DFT results

NiTeO3 in Pbca was studied in r2SCAN+U, where its largest atomic moment equals 1.68 μB, its magnetisation equals 0.00 T and its lead of parallel spins over the best other order equals -11 meV per magnetic atom. Experimentally, NiTeO3 (Pnma) has an ordered moment of 1.88 μB (for Ni, along b, 2.5 K, neutron powder diffraction).

Within r2SCAN+U, Mg3NiV4P16O48 in P2 (remark: the magnetic order is undecided) is found to have a largest atomic moment of 2.24 μB, a magnetisation of 0.13 T and a lead of parallel spins over the best other order of -1 meV per magnetic atom.

Within r2SCAN meta-GGA, ThNi in Cmcm (remark: the magnetic order is undecided) is found to have a largest atomic moment of 0.04 μB, a magnetisation of 0.03 T and a size of the spin polarisation at Fermi level of 17 %.

TaMoO4 in Cmmm was studied in r2SCAN meta-GGA, where its largest atomic moment equals 1.57 μB, its magnetisation equals 0.00 T and its lead of parallel spins over the best other order equals -146 meV per magnetic atom.